## hexagonal Ru3LaSi2 (space group #191), +3% uniaxial strain along [0001], other dimensions held
DFT-PBE results
computed band gap: 0.00 eV
experimental value: unstrained Ru3LaSi2 (phase not stated): band gap = 0 eV (a metal, no gap)

## ordered W0.5Mo0.5S2, two-dimensional structure, +1% uniaxial strain in its plane, at right angles to a shortest lattice vector
Stillinger-Weber (force field) results
E(ε) − E(0): 0.954 meV/atom
2D uniaxial stress σ (positive in tension): 1.080 N/m

## tetragonal ZrPbO3 (space group #99)
DFT (LDA) results
direction-averaged hole mass m_h (harmonic mean): 0.526 m₀

## cubic CoVSi (space group #216), +3% biaxial strain in the (001) plane
DFT (LDA) results
volume: 13.1 Å³/atom
experimental value: unstrained CoVSi (Pnma): volume = 12.23 Å³/atom (293 K, diffraction)

## hexagonal NbWP2Br2 (space group #187), +1.6% biaxial strain in the (0001) plane
r²SCAN+rVV10 results
electronic DOS in a window of about ±0.2 eV centered on the Fermi energy: 0.681 states/eV per atom

## 3C-SiC (space group F-43m)
DFT (LDA) results
volume: 10.2 Å³/atom
experimental value: volume = 10.35 Å³/atom (diffraction)

## rhombohedral NiAgPCl (space group #160), on the lattice of AgNiPBr
DFT-PBE results
computed band gap: 0.00 eV

## tetragonal TiPb9O11 (space group #75), -0.75% biaxial strain in the (001) plane
PBE+D3(BJ) results
electron effective mass m*: 0.48 m₀

## tetragonal Al4CuRh (space group #97)
PET-OMat-S (machine-learned potential) results
volume: 15.4 Å³/atom

## GaBP2 (space group P3m1), +2% biaxial strain in the (0001) plane, other dimensions held
PW91 results
softest optical mode frequency at q = 0 (negative if unstable): 119.8 cm^-1

## tetragonal NbOCl3 (space group #136), at 3 GPa
DFT (LDA) results
direction-averaged hole mass m_h (harmonic mean): 1.081 m₀

## AuAlCl4 (space group C2/m)
PBE+D3(BJ) results
direction-averaged hole mass m_h (harmonic mean): 2.739 m₀

## rhombohedral GeBi2Te4 (space group #166), at 4 GPa
rVV10 results
volume: 31.1 Å³/atom
experimental value: GeBi2Te4 (R-3m) at ambient pressure: volume = 29.61 Å³/atom (diffraction)

## rhombohedral BiLiO3 (space group #167), on the lattice of LiNbO3
HSE06@PBE results
computed direct band gap: 2.566 eV
experimental value: unstrained BiLiO3 (Pccn): optical gap = 1.8 eV (diffuse reflectance)

## orthorhombic TiSnPb2O6 (space group #25), +4.5% shear strain between [100] and [001]
DFT-PBEsol results
remark: doubtful
direction-averaged hole mass m_h (harmonic mean): 0.586 m₀

## orthorhombic W2VTa3N6 (space group #25), +1.5% biaxial strain in the (001) plane
DFT-r2SCAN results
maximum distance from N to its first-shell neighbors: 2.241 angstrom
strain along the (001) plane normal: -0.824 %

## rhombohedral TaPb2LaO6 (space group #148), +3.6% shear strain between [11-20] and [0001]
SevenNet-l3i5+D3(BJ) (machine-learned potential) results
E(ε) − E(0): 2.696 meV/atom
shear stress σ_s: 1.567 GPa

## monoclinic ordered W0.5Mo0.5SSe (space group #6), +1.5% biaxial strain in the (001) plane
MACE-MPA-0+D3(BJ) (machine-learned potential) results
E(ε) − E(0): 6.625 meV/atom
half-trace of the in-plane stress tensor (compression negative): 3.613 GPa

## trigonal Sn2GeSe3 (space group #164)
DFT-PBEsol results
volume: 24.5 Å³/atom

## hexagonal PbTe (space group #194)
GLLB-SC results
direction-averaged hole mass m_h (harmonic mean): 0.254 m₀
experimental value: PbTe (halite, Fm-3m): hole mass = 0.14 m_e (density-of-states)

## omega-phase Ti
LDA (VWN) results
remark: doubtful: the average over energy may be far from the value at the Fermi level itself, and can even change the other way
electronic DOS in a window of about ±0.2 eV centered on the Fermi energy: 1.002 states/eV per atom

## orthorhombic Ta3ZrSi4 (space group #25)
DFT-PBEsol results
electronic DOS in a window of about ±0.2 eV centered on the Fermi energy: 0.444 states/eV per atom

## tetragonal SnTiSr2O6 (space group #87), at 2.5 GPa
DFT-PBEsol results
computed direct band gap: 3.200 eV

## Rb2ClBr (space group P4/mmm), +1.5% biaxial strain in the (001) plane
GW (G0W0 from PBE) results
computed band gap: 6.41 eV